DFT results

stannite-type copper zinc germanium sulfide, -0.5% biaxial strain in the (001) plane by PBEsol (remark: without LO-TO splitting) → top optical phonon 370 cm⁻¹
KCsAl2Si2 (P4mm, #99) by MACE-MPA-0 (machine-learned potential) → elastic constant C44 10.89 GPa, Poisson's ratio (Hill average) 0.227, longitudinal speed of sound in a polycrystal 3.385 km/s, transverse speed of sound in a polycrystal 2.011 km/s, elastic Debye temperature 217.5 K
PtGeS (P213) by PBEsol → highest zone-centre vibration of the computed cell 348.4 cm⁻¹, Poisson's ratio (Hill average) 0.268, longitudinal speed of sound in a polycrystal 5.193 km/s, transverse speed of sound in a polycrystal 2.925 km/s, elastic Debye temperature 378.5 K
In5GaSe3S3 (P3m1, #156), +0.75% biaxial strain in the (0001) plane by rVV10 → lowest optical phonon at the zone centre (negative if imaginary) 16.70 cm⁻¹
CaLa2Ga3 (P4/mmm), -2.4% uniaxial strain along [001] by HSE06 → volume 26.1 Å³ per atom
In4S4TeSe (Imm2), +3% shear strain between [010] and [001] by r2SCAN+D3(BJ) → mean electronic relative permittivity 4.971, long-wavelength refractive index (mean over directions) 2.230
Cs2SnI3Br (I4mm, #107) by r2SCAN (remark: without LO-TO splitting) → top optical phonon 118 cm⁻¹
NaYSSe (R3m) by LDA → theoretical band gap 1.69 eV
Mg2CdHgS2Se2 (Pmm2) by r2SCAN → volume 25.8 Å³ per atom
Au2InGaS4 (I-4, #82), on the lattice of Ag2InGaS4 by r2SCAN → theoretical band gap 0.00 eV
Fr2ZnCdI6 (P-3m1, #164) by AM05 → mean electronic relative permittivity 4.082, long-wavelength refractive index (mean over directions) 2.020, birefringence (extraordinary less ordinary index) 0.075
Cd3Zn2Te5 (R3m, #160), +3% uniaxial strain along [11-20], other dimensions held by HSEsol → theoretical band gap 1.47 eV [expt.: Zn0.40Cd0.60Te (alloy, F-43m): band gap = 1.84 eV (film, 4.5 K, exciton photoluminescence plus binding energy)]